In3Lu (Pm-3m) by DFT (PBEsol) => lowest optical phonon at the zone centre (negative if imaginary) 90.09 cm⁻¹
CCaFKO3 (P-6m2), on the lattice of KSrCO3F by HSE06 hybrid DFT => calculated band gap 5.63 eV
Cu2O (Pn-3m), +1.2% biaxial strain in the (110) plane by DFT (PBEsol) => mean electron mass 0.97 m_e; vs experiment: unstrained Cu2O (cuprite, Pn-3m): electron mass = 0.99 m_e (polaron mass, before polaron correction)
SnSi5C6 (P3m1), -1.2% biaxial strain in the (10-10) plane by GFN1-xTB (tight binding) => volume 11.4 Å³/atom
CoNiSi4 (P4/mmm) by GFN1-xTB (tight binding) (remark: without LO-TO splitting) => top optical phonon 356 cm-1
N8SiZr5 (I-4) by PET-OMat-S (machine-learned potential) => lowest optical phonon at the zone centre (negative if imaginary) 79.20 cm⁻¹
Al2CoRh (P4/mmm) by r2SCAN+rVV10 => density of states within about 0.2 eV of the Fermi level 0.251 states/eV per atom, mean Fermi velocity 4.991 10⁵ m/s, spin polarisation near the Fermi level 48.43 %, largest spin moment on one atom 0.588 μB
L11 CuNi by LAK => mean Fermi velocity 4.736 10⁵ m/s
HfTi3Si4 (Pm), +1% biaxial strain in the (001) plane by DFT (PBE) => density of states within about 0.2 eV of the Fermi level 0.291 states/eV per atom
PbMgFeH6 (F-43m), at 12 GPa by revPBE => mean electron mass 0.78 m_e
ordered SnSe1.25S0.75 (Cm), -1% biaxial strain in the (010) plane by DFT (PBEsol) => volume 24.8 Å³/atom
HfO6PbSrTi (I-4), +2% biaxial strain in the (100) plane, other dimensions held by DFT (PBEsol) => energy relative to the unstrained cell 10.14 meV/atom, mean in-plane stress, positive in tension 5.774 GPa
O (P3221) by GLLB-SC (remark: doubtful) => mean electron mass 5.57 m_e
Bi2Ni3O8Pt (P-1) by PBE+U => volume 12.9 Å³/atom
fergusonite LaNbO4 by DFT (PBEsol) => shortest distance from O to its first shell of neighbours 1.855 Å, longest distance from O to its first shell of neighbours 1.927 Å
As3Ga7N3P (R3m) by DFT (PBE) => density 5.186 g/cm³, mean distance to the nearest neighbour 2.156 Å, lattice constant a 3.684 Å, lattice constant c 64.22 Å, mean distance from the P site to its 4 nearest neighbours 2.323 Å
2H delafossite CuInO2, +3.6% biaxial strain in the (0001) plane by DFT (PBE) => energy relative to the unstrained cell 18.54 meV/atom, mean in-plane stress, positive in tension 5.503 GPa
β-CuI (P63mc) by HSE06 hybrid DFT => calculated band gap 2.10 eV; vs experiment: CuI (zincblende, F-43m): band gap = 3.1 eV
ordered Ge0.25Si0.75O2 (C2), -1% biaxial strain in the (001) plane by r2SCAN meta-GGA => volume 14.1 Å³/atom
As2CdPb (P-4m2) by DFT (PBE) => lattice constant a 4.467 Å, lattice constant c 6.248 Å, density 6.252 g/cm³, mean distance to the nearest neighbour 2.700 Å, shortest distance from As to its first shell of neighbours 2.674 Å, longest distance from As to its first shell of neighbours 2.779 Å
ordered WS1.25Se0.75 (P3m1), -1.5% biaxial strain in the (0001) plane, other dimensions held by vdW-DF-cx => hole mass (harmonic mean over directions) 0.923 m_e
AgCuIn (Cm), +2% biaxial strain in the (001) plane by DFT (PBEsol) => volume 16.5 Å³/atom
MgS (P63mc) by DFT (PBE) => density 2.030 g/cm³, mean distance to the nearest neighbour 2.464 Å, lattice constant a 4.030 Å, lattice constant c 26.22 Å, mean distance from the Mg site to its 4 nearest neighbours 2.465 Å; vs experiment: MgS (Fm-3m): density = 2.68 g/cm³ (pycnometry)
Fe2Co2Al2O9 (Pbam) by r2SCAN meta-GGA => net moment 0.00 μB/atom
ordered Zr0.25Ti0.75Si (Pm), +1.2% biaxial strain in the (001) plane by PET-OMAD-S (machine-learned potential) => energy relative to the unstrained cell 3.652 meV/atom, mean in-plane stress, positive in tension 3.139 GPa
As2Ni (C2/c) by DFT (PBE) => volume 18.3 Å³/atom; vs experiment: As2Ni (Pnnm): volume = 16.29 Å³/atom (diffraction)
KLiNb2O6 (R3m), R3m order with 20% unlike pairs by r2SCAN meta-GGA => volume 14.4 Å³/atom
NNb (I41md), -2.25% biaxial strain in the (001) plane by r2SCAN meta-GGA => calculated smallest direct gap 1.023 eV
rock-salt FNa (Fm-3m) by GW (G0W0@PBE) => calculated band gap 11.14 eV; vs experiment: band gap = 11.6 eV (NaCl structure)
Sb2Se3 (Pnma), -0.75% uniaxial strain along [010] by PBE+D3(BJ) => volume 26.3 Å³/atom; vs experiment: unstrained Sb2Se3 (Pnma): volume = 27.09 Å³/atom (diffraction)
Al4NbNi2Ta (Cm) by DFT (PBEsol) => shortest distance from Ni to its first shell of neighbours 2.601 Å, longest distance from Ni to its first shell of neighbours 2.914 Å
L11 PtPd (R-3m) by r2SCAN meta-GGA => density of states within about 0.2 eV of the Fermi level 1.800 states/eV per atom, mean Fermi velocity 3.464 10⁵ m/s